Compound  Space group  Functional  Result  measured
high-pressure orthorhombic iron tetraphosphide  -  MACE-MPA-0 (machine-learned potential)  V/N 13.9 Å³ per atom  volume 14.13 Å³/atom (diffraction)
Hf2CrIr  P4/mmm  r²SCAN+rVV10  electronic density of states near the Fermi level (within about 0.2 eV) 0.563 states/eV per atom; average v_F 3.680 10⁵ m/s; spin polarization near E_F -53.37 %; largest local magnetic moment (spin contribution) 1.706 μB  -
Ga3AlNAs3  Pmm2  DFT (PBEsol)  V/N 19.1 Å³ per atom  -
MnFe2In  P4/mmm, No. 123  hybrid DFT (HSE06)  calculated E_g 0.00 eV  -